First-principles data

crystal	space group	method	result	observed
Ir4Si3As	Pm	DFT (r2SCAN)	mass density 13.11 g/cc; energy relative to competing phases 58 meV per atom; cohesive energy E_c 6.28 eV/atom; electronic density of states at the Fermi level N(E_F) 0.26 per eV per atom	-
gallium(III) nitride (GaN)	-	DFT (r2SCAN)	mass density 6.11 g/cc; energy relative to competing phases -646 meV per atom; cohesive energy E_c 4.47 eV/atom	density 6.15 g/cm³ (wurtzite, 300 K), cohesive energy 4.48 eV per atom (wurtzite)
ScIr3B	Pm-3m	DFT (r2SCAN)	V/N 14.0 Å3/atom	volume 12.79 Å³/atom (diffraction)
Ga2Al3SeI8Br	P1	DFT (r2SCAN)	rigidity modulus 3 GPa; Young's modulus of elasticity 7 GPa	-